Simulation summary

Formula  Space group  Case  experiment  Theory  Remark  Result
Li₂MgHfO₄  P2/c  -  -  HSE06 hybrid DFT  -  theoretical bandgap 6.7 eV
Cu5Mg9BeAl5Te20  I-4  -  -  r2SCAN+rVV10  -  net magnetization 0.0 μB/atom
(310)-oriented Hf₅BN₄ surface  I4/m  -  -  r2SCAN meta-GGA  -  workfunction 2.6 eV
BaHgSe₂  Pca2₁  -  -  r2SCANh  -  formation energy per atom -1.4 eV atom⁻¹
Bi₂SnS₄  R-3m  -  Bi2SnS4 (hexagonal): band gap 0.54 eV  HSE06 with spin-orbit coupling  -  theoretical bandgap 0.6 eV
Cr₂HfO₈  P-3m1  -  -  r2SCAN meta-GGA  -  electronic contribution to the dielectric constant from r2SCAN 4.37
Zr₂Nb₃AlGeSi₂  P4₁  -  -  r2SCAN meta-GGA  -  bulk modulus B 165 GPa
SrPbO₃ (strontium metaplumbate)  R-3  -  SrPbO3 (orthorhombic distorted perovskite, Pnma): density 7.79 g/cm³  r2SCAN meta-GGA  -  density 7.15 g cm⁻³; formation energy with respect to competing phases 27 meV/atom; atomization energy per atom 4.53 eV atom⁻¹
SrRu2Sn2  I4/mmm  -  -  r2SCAN meta-GGA  -  V/N 23 Å^3/atom
Sc5Pd4Pt5ZnSn4  Imm2  (110) surface  -  r2SCAN meta-GGA  -  surface energy per unit area 1.3 J m-2
CsCu₇  P-3m1  -  -  r2SCAN+rVV10  -  V/N 22 Å^3/atom
HgCdZn₂Te₄  I-4  -  -  evGW0 from r2SCAN  -  minimum direct band gap (evGW0) 1.66 eV
W₂GeSi₃  P4/nmm  -  -  r2SCAN meta-GGA  -  bulk modulus B 221 GPa
MnNi  I41/amd  -  -  r2SCAN meta-GGA  -  mean formation energy of a set of vacancies 1.89 eV
Zr2S  Pnma  (302) surface  -  r2SCAN+rVV10  perhaps lowered by a distortion  surface energy per unit area 1.7 J m-2
AgCuHgGeSe₄  I-4  -  -  HSE06+D3  -  theoretical minimum direct energy gap 0.56 eV; theoretical band-gap energy (incl. SOC) 0.48 eV; density 6.62 g cm⁻³; formation energy with respect to competing phases 14 meV/atom
ScTi₅N₄  C2/m  -  -  r2SCAN meta-GGA  -  bulk modulus B 196 GPa
In7As5Te3  R3m  -  -  r2SCAN+rVV10  -  theoretical bandgap 0.5 eV
(011)-oriented SrAs surface  Immm  -  -  r2SCAN meta-GGA  -  surface energy per unit area 0.4 J m-2
Li2CoO3  C2/m  -  -  r2SCAN+U  -  theoretical minimum direct energy gap 1.56 eV
Mn₃Al₄Si₃  P4/nmm  -  -  r2SCAN meta-GGA  -  net magnetization 0.0 μB/atom
Mn₃Si (trimanganese silicide)  I4mm  -  Mn3Si (Fm-3m): volume 11.71 Å³/atom (diffraction)  r2SCAN meta-GGA  -  V/N 13 Å^3/atom
Na₂Mo₂O₇ (disodium dimolybdate)  C2/m  -  -  DFT (PBEsol)  -  rigidity modulus 15 GPa; modulus of elasticity in tension 39 GPa
(111)-oriented Mg₃B₂N₄ surface  Ccce  -  -  r2SCAN meta-GGA  -  surface energy per unit area 0.8 J m-2
Cd₃₁CmPTe₂₃S₈  Cm  -  -  r2SCAN+rVV10  -  bulk modulus B 46 GPa
MnIr₂Au₂Al  P4mm  -  -  r2SCAN meta-GGA  -  bulk modulus B 185 GPa
Co₁₈Ge₁₇B  Imm2  -  -  r2SCAN meta-GGA  -  theoretical bandgap 0.0 eV
zinc-blende indium(III) antimonide  -  -  band gap 0.17 eV (sphalerite, 300 K, direct)  r2SCAN+rVV10  -  theoretical bandgap 0.1 eV
B2 TmIr  -  -  -  r2SCAN, from the Fermi surface  -  mean free-carrier plasma frequency ωpl 3.98 eV
TiTaS4  C2/c  -  -  rev-vdW-DF2  -  net magnetization 0.0 μB/atom
RbScTeSe  R3m  (10-11) surface  -  r2SCAN+rVV10  -  surface energy per unit area 0.5 J m-2
elpasolite Rb₂NaFeF₆  -  -  -  r2SCAN+U  -  density 4.01 g cm⁻³; formation energy with respect to competing phases -48 meV/atom